{"formula": "MgCu2-type GdAl2", "xc": "HSE06", "bulk modulus B_0 [GPa]": 81, "experiment": "bulk modulus 75.3 GPa"}